DFT results

r2SCANh run on B2 HfCo (Pm-3m) finished: net moment = 0.48 μB/atom
HSEsol run on Mn3B4 (Immm, #71) finished: lattice constant a = 2.931 Å, lattice constant b = 3.023 Å, lattice constant c = 12.891 Å; vs lab value: a = 2.96, b = 3.032, c = 12.86 Å (diffraction, on the paper's own axes)